* Mg₄Ni₆O₁₃ [Fmm2, orthorhombic]: PBE+U lattice parameter along the a axis 12.03 Å, unit-cell parameter b 12.04 Å, lattice constant c 8.498 Å
* MoO₂, isolated sheet, biaxially strained in plane by +4%: DFT-r2SCAN calculated lowest direct band-gap energy E_dir 1.742 eV
* IrCoSi₄ [P4/mmm, tetragonal]: BLYP mean density of states in a window of roughly ±0.2 eV centred on E_F 0.338 states/eV per atom
* Zn₂In₂O₅ [P6₃/mmc, hexagonal], +3% biaxial strain parallel to (0001): PBE0@PBE calculated band-gap energy 2.92 eV; vs lab value: Zn2In2O5 (phase not stated): band gap = 2.9 eV (3.6e+20 carriers per cm³)
* rock-salt VC [Fm-3m], -1.6% biaxial strain in the (001) plane: DFT-r2SCAN mean density of states in a window of roughly ±0.2 eV centred on E_F 0.521 states/eV per atom, avg. Fermi velocity v_F 5.002 10⁵ m/s, ΔE vs. the undeformed cell 11.26 meV per atom, average in-plane stress (tensile positive) -12.98 GPa
* Ag₃Na₅O₄ [I4/mmm, tetragonal]: optB88-vdW (remark: doubtful) harmonic mean of the directional hole effective masses 2.017 mₑ
* zinc-blende ZnSe [F-43m, cubic], +3.6% biaxial strain parallel to (001): Stillinger-Weber (force field) volume per atom 23.6 Å3/atom; vs lab value: unstrained ZnSe (F-43m): volume = 22.76 Å³/atom (diffraction)
* Mn₂CoPtNi₁₂ [I4/mmm, tetragonal]: PET-OMat-S (machine-learned potential) lowest q = 0 optical phonon frequency ν_opt (minus sign if imaginary) 111.5 cm⁻¹
* BaCdF₄ [R-3m, rhombohedral]: rev-vdW-DF2 calculated lowest direct band-gap energy E_dir 4.299 eV
* EuIn₂Si₂ [P4mm, tetragonal], +1.2% strain applied along the [001] axis: DFT-PBEsol (remark: doubtful: the k-mesh, or the interpolation on it, may be too coarse) mean density of states in a window of roughly ±0.2 eV centred on E_F 0.448 states/eV per atom, spin polarization near the Fermi level 52.99 %
* WC-type NbN [P-6m2, hexagonal], +0.5% biaxial strain parallel to (0001): DFT-PBE lowest q = 0 optical phonon frequency ν_opt (minus sign if imaginary) 498.7 cm⁻¹
* FeNiB2 [I-4m2], +1.2% biaxial strain in the (100) plane: DFT-PBE lattice constant c 14.90 Å, D_calc 6.956 g/cc, mean NN distance 1.969 Å, shortest bond length from B to its first coordination sphere 1.796 Å, distance from boron to the furthest atom in its first coordination sphere 1.821 Å, lattice strain Δd/d_0 of the (100) planes -1.220 %
* La2RuTiO6 [Fm-3m]: AM05 (remark: doubtful: it includes the strain energy of another functional's geometry) heat of formation -2.79 eV/atom
* auricupride (AuCu₃): revPBE volume per atom 13.8 Å3/atom; vs lab value: volume = 13.08 Å³/atom (diffraction)
* ZrTiCu2 [Cm]: MACE-MPA-0 (machine-learned potential) heat of formation -0.08 eV/atom
* CoCu₃ [Cmme, orthorhombic]: vdW-DF volume per atom 12.4 Å3/atom
* LiMgPdHg [F-43m]: PET-OMat-S (machine-learned potential) volume per atom 17.4 Å3/atom
* ZrV₃N₄ [Pm-3m, cubic]: DFT-r2SCAN Hill-averaged Poisson ratio 0.258, polycrystalline P-wave velocity 9.077 km s⁻¹, transverse sound velocity v_t of the polycrystalline aggregate 5.182 km s⁻¹, θ_D^el 805.4 K
* BiSb₂Te₃ [P3m1, trigonal]: revPBE+D3(BJ) (remark: doubtful: it includes the strain energy of another functional's geometry) heat of formation -0.14 eV/atom
* TiWCN [Cm]: PET-MAD-S 1.6 (machine-learned potential) lowest q = 0 optical phonon frequency ν_opt (minus sign if imaginary) 82.80 cm⁻¹
* CuZnV₂O₇ [C2, monoclinic]: PBE+U heat of formation -1.99 eV/atom
* rutile PtO₂: DFT-r2SCAN (remark: doubtful) mean density of states in a window of roughly ±0.2 eV centred on E_F 0.350 states/eV per atom
* B₂NP [R3m, rhombohedral], +2% biaxial strain parallel to (0001): DFT-PBE lowest q = 0 optical phonon frequency ν_opt (minus sign if imaginary) 299.1 cm⁻¹
* Mg₂H₂O₃, isolated sheet, biaxially strained in plane by +3%: HSE06@PBE electron affinity 0.93 eV
* SrMnNO₂ [P4/mmm, tetragonal]: PET-OMat-S (machine-learned potential) bulk modulus K 101 GPa
* ordered GaSe₀.₆₂₅S₀.₃₇₅ [P3m1, trigonal], -1% biaxial strain parallel to (0001): r2SCAN+D3(BJ)-ATM calculated lowest direct band-gap energy E_dir 1.853 eV
* Y₄Ga₃BN₈ [Pm, monoclinic]: PET-OMat-S (machine-learned potential) heat of formation -0.85 eV/atom
* Si, sheet: MS2 (remark: doubtful) work function Φ 4.53 eV
* α-CuAlCl₄: PBE+D3 (remark: doubtful: it includes the strain energy of another functional's geometry) heat of formation -1.24 eV/atom
* Sc₂GeSb₂S₇ [P-3m1, trigonal]: vdW-DF-C09 (remark: doubtful) effective mass of electrons 0.47 mₑ
* MnFePt2 [I-4m2]: RPBE mean density of states in a window of roughly ±0.2 eV centred on E_F 0.630 states/eV per atom, avg. Fermi velocity v_F 3.472 10⁵ m/s, spin polarization near the Fermi level 51.46 %, largest local magnetic moment (spin contribution) 3.570 μ_B
* LaYS₃ [P3m1, trigonal], +0.5% strain applied along the [11-20] axis: DFT (LDA) ΔE vs. the undeformed cell 0.053 meV per atom, stress along the uniaxial loading direction (positive for tension) 0.147 GPa